At the r2SCAN level, Ni6In2N (space group Fm-3m) (remark: doubtful: the average over energy may be far from the value at the Fermi level itself, and can even change the other way) shows a density of electronic states g(E) within roughly 0.2 eV on either side of the Fermi level of 0.581 states/eV per atom.

According to PBEsol, HgZnSe2 (space group P63mc) (remark: without LO-TO splitting) has a highest-frequency Γ mode without LO–TO splitting of 224 cm-1.

At the PBEsol level, ordered Hg0.25Zn0.75Se (space group P-43m) (remark: doubtful: two programs disagree under PBEsol) shows a mean electronic dielectric constant ε_∞ of 9.050 and a long-wavelength index of refraction (isotropic average) of 3.008.

At the SCAN0 level, zirconium(IV) nitride (space group R-3m) shows a computed smallest direct gap of 3.049 eV. Measurements on Zr3N4 (cubic Th3P4 type, I-43d) find a band gap of 1.6 eV (direct; spectroscopy combined with theory, soft X-ray spectroscopy).

At the SevenNet-l3i5 (machine-learned potential) level, BaTiIrGa (space group F-43m) (remark: doubtful: the cell is unstable against strain in DFT) shows an incompressibility of 104 GPa.

According to HISS+SOC, Mo2PtNi (space group I4/mmm) has a computed band-gap energy of 0.00 eV.

At the SevenNet-l3i5 (machine-learned potential) level, Hf2TiSiC4 (space group P3m1) shows a shear modulus (VRH average) of 36.30 GPa, a VRH Young's modulus of 100.8 GPa, an elastic constant C11 of 220.1 GPa, an elastic constant C12 of 128.8 GPa, an elastic constant C13 of 131.0 GPa and an elastic constant C33 of 159.1 GPa.

At the HSE06 level, AgGaSnO4 (space group I-4) shows a computed band-gap energy of 2.23 eV.

According to mBEEF, Ag2Ni3In (space group R-3m) (remark: doubtful: it includes the strain energy of another functional's geometry) has a formation energy from the elements of 0.14 eV atom⁻¹.

According to HSE06, ordered BeSnP0.5As1.5 (space group C2) (+3% biaxial strain in the (001) plane) has a computed smallest direct gap of 1.528 eV, an E(ε) − E(0) of 16.80 meV atom⁻¹ and a direction-averaged in-plane stress σ_ip (positive for tension) of 4.024 GPa.

At the rVV10 level, 1T-niobium ditelluride shows an average volume per atom of 28.0 Å³/atom. As measured, NbTe2 (C2/m) has a volume of 26.20 Å³/atom (diffraction).

According to HSE06, ordered Ba0.25Sr0.5Ca0.25Te (space group Cmmm) has a computed smallest direct gap of 2.354 eV.

According to PBEsol, Mo2IrCuAl2 (space group F222) has a room-temperature resistivity of 36.1 μΩ cm.

According to MACE-MPA-0 (machine-learned potential), Hf3Mn2In (space group Cmmm) has a lowest optical phonon frequency at Γ (imaginary shown as negative) of 33.96 cm-1.

At the HSE06 level, Cs2AgCl (space group P4/mmm) shows an average volume per atom of 41.2 Å³/atom.

At the HISS level, Ag2CuAsTe4 (space group I-4) (+1% biaxial strain in the (110) plane) (remark: doubtful) shows a computed band-gap energy of 0.57 eV.